Task: estimate the r²SCAN+rVV10 result for Ba3SbF4 (P-3m1, No. 164).
Answer: net magnetic moment 0.00 μB per atom

Q: What does an optimally tuned hybrid (PBE-based, with a spin-orbit correction) give for LiAs (P21/c)?
A: The calculated excess of the least direct gap over the band gap, by the optimally tuned hybrid is 0.26 eV.

Task: estimate the r²SCAN+rVV10 result for PbMgF6 (R-3, No. 148) (remark: without LO-TO splitting).
Answer: highest zone-center phonon frequency 564 cm⁻¹

Q: What does r2SCAN give for VP2 (C2/m, No. 12)?
A: The density is 4.59 g/cm³, the energy above competing phases is -4 meV/atom, the cohesive energy is 4.47 eV/atom and the states at Fermi level is 0.11 per eV per atom.
As measured, it has a density of 4.557 g/cm³ (X-ray).

Q: What does r²SCAN+rVV10 give for BaMgF4 (Cmc2_1, No. 36)?
A: The formation energy is -4.06 eV per atom.

Q: What does r²SCAN+rVV10 give for Mg2ZnBN3 (P6_3/mmc, No. 194)?
A: The density is 3.31 g/cm³ and the cohesive energy is 4.59 eV/atom.

Task: estimate the PBEsol result for ThSb2 (P4/nmm, No. 129).
Answer: phonon-limited resistivity at 300 K along the best direction 15.10 μΩ cm, ratio of the highest to the lowest resistivity by direction 2.29, phonon-limited resistivity at 77 K by Ziman's formula 3.64 μΩ cm, rise of the phonon-limited resistivity with temperature at 300 K 0.35 % per K, Drude lifetime of the electrons at 300 K 13.0 fs and plasma energy in PBEsol 4.50 eV

Task: estimate the PBEsol result for La2Ni2Sn (Immm, No. 71).
Answer: resistivity at 300 K 54.0 μΩ cm

Task: estimate the r²SCAN+rVV10 result for WReTe2 (P-4m2, No. 115) (remark: the magnetic order is undecided).
Answer: largest atomic moment 0.34 μB, magnetisation 0.05 T, size of the spin polarisation at Fermi level 4 % and lead of parallel spins over the best other order 2 meV per magnetic atom

Q: What does r2SCAN give for BaZnPb (P6_3/mmc, No. 194)?
A: The volume is 33.0 Å³ per atom.
Experiment gives BaZnPb (P63/mmc) a volume of 32.34 Å³/atom (diffraction).

Task: estimate the r2SCAN result for Sb3S4Cl (P2_1/m, No. 11).
Answer: electronic permittivity 9.44

Q: What does r2SCAN give for TiVN3 (Cc)?
A: The hydrostatic piezoelectric coefficient is 7.1 pC/N, the largest piezoelectric shear coefficient is 7.9 pC/N and the largest coupling of a shear thickness vibration is 1.4 %.

Task: estimate the rev-vdW-DF2 result for GeCl2 (C2/c, No. 15).
Answer: calculated band gap 2.12 eV

Q: What does r²SCAN+rVV10 give for ZnBeSi2O6 (R-3, No. 148)?
A: The density is 3.02 g/cm³ and the cohesive energy is 5.93 eV/atom.

Q: What does r²SCAN+rVV10 give for PbI2 (Pmmn, No. 59)?
A: The volume is 43.1 Å³ per atom.
As measured, PbI2 (R-3m) has a volume of 41.84 Å³/atom (diffraction).

Q: What does G0W0@r²SCAN give for half-Heusler ZrIrAs (start: r²SCAN)?
A: The least direct gap by G0W0 from r2SCAN is 0.91 eV and the excess of the least direct gap over the band gap by G0W0 from r2SCAN is 0.00 eV.

Task: estimate the r²SCAN, of the electrons alone, at long wavelengths result for tetragonal scheelite BiVO4.
Answer: refractive index 2.542 and birefringence 0.202
In experiments on BiVO4 (phase not stated), the refractive index is 2.45 (at 670 nm, mean index).

Q: What does r²SCAN+rVV10 give for Ge4Te3I2 (Cm, No. 8)?
A: The volume is 29.9 Å³ per atom.

Q: What does r2SCAN give for KZnPO4 (P63)?
A: The highest vibration at Γ, without the longitudinal shift is 1161 cm⁻¹, the frequency of the strongest infrared line is 1019 cm⁻¹, the share of the strongest infrared line in the strength of all is 47 %, the strength of the strongest infrared line is 1821 km/mol per formula unit and the strength per volume of all the infrared lines is 38.05 km/mol per Å³.

Q: What does r2SCAN give for ScTiN2 (P4/nmm, No. 129)?
A: The density is 4.84 g/cm³, the energy above competing phases is 24 meV/atom, the cohesive energy is 6.61 eV/atom and the states at Fermi level is 0.25 per eV per atom.

Task: estimate the PBEsol, at 300 K with vibrations result for HoRu2P2 (I4/mmm).
Answer: volume at 300 K with vibrations by PBEsol 15.24 Å³ per atom

Task: estimate the PET-MAD, anharmonic (SCPH), on a structure that the potential relaxed and DFT didn't result for calcite-type GaBO3 (temperature: 300).
Answer: lowest static frequency in the superlattice at 300 K by SCPH in a learned potential 104 cm⁻¹, static frequency of the softest mode that doubles the cell at 300 K by SCPH in a learned potential 136 cm⁻¹, static frequency of the lowest optical mode at Γ, if it's polar, at 300 K by SCPH in a learned potential 213 cm⁻¹, anharmonicity σ at 300 K by SCPH in a learned potential 0.21, vibrational free energy at 300 K by SCPH in a learned potential 86.6 meV per atom and temperature from which it is stable by SCPH in a learned potential 0.0 K

Task: estimate the r²SCAN+rVV10 result for Tl2S (P-3m1, No. 164).
Answer: volume 30.0 Å³ per atom
Measurements on it find a volume of 28.71 Å³/atom (diffraction).

Q: What does Boltzmann equation in r²SCAN give for YAuO2 (R-3m) (temperature: 300, grain: 20)?
A: The mean lattice thermal conductivity at 300 K by the Boltzmann equation in r2SCAN is 5.39 W/(m K), the lattice thermal conductivity in its worst direction at 300 K by the Boltzmann equation in r2SCAN is 4.08 W/(m K), the ratio of the best direction's lattice thermal conductivity to the worst's at 300 K by the Boltzmann equation in r2SCAN is 1.48, the mean width of the phonons, as a share of their frequency, at 300 K by the Boltzmann equation in r2SCAN is 6.2 %, the share of the lattice thermal conductivity that is tunnelling between modes at 300 K by the Boltzmann equation in r2SCAN is 3 % and the lattice thermal conductivity in r2SCAN at 300 K in grains of 20 nm is 3.2 W/(m K).